Computed values

BiTeCl (space group P63mc), +1.5% uniaxial strain along [0001] / LDA / CBM effective mass 0.18 m0 [experiment: BiTeCl (P63mc): electron mass = 0.2 m_e (doped, in the basal plane, Shubnikov-de Haas oscillations)]
CdMn5S6 (space group No. 12) / PBE (remark: not the ground state) / electronic DOS in a window of about ±0.4 eV centered on the Fermi energy 0.547 states/eV per atom / DOS spin polarization near EF 13.32 % / largest on-site spin moment 4.032 Bohr magnetons
MnNbO4 (space group Cmmm) / MACE-MPA-0 (machine-learned potential) (remark: not the ground state; without LO-TO splitting) / highest phonon wavenumber at q = 0 (without LO–TO splitting) 721 cm⁻¹
Si2CGe (space group No. 156), +1% biaxial strain in the (0001) plane / PBEsol / volume 15.1 Å³/atom
PbFCl-type calcium hydride bromide, +1% biaxial strain in the (001) plane / r2SCAN+D3(BJ) / calculated electronic band gap 4.38 eV
WMo (space group Cmmm) / r2SCAN / unit-cell edge length a 3.162 Å / b-axis length 4.467 Å / c-axis lattice parameter 13.41 Å / ρ 14.72 g/cm^3 / mean nearest-neighbor separation 2.733 Å
HfSi3C2Ge2 (space group No. 6) / PET-OMat-S (machine-learned potential) / formation energy 0.01 eV per atom
AuCd4 (space group Ccce) / PET-MAD-S 1.6 (machine-learned potential) (remark: without LO-TO splitting) / highest phonon wavenumber at q = 0 (without LO–TO splitting) 149 cm⁻¹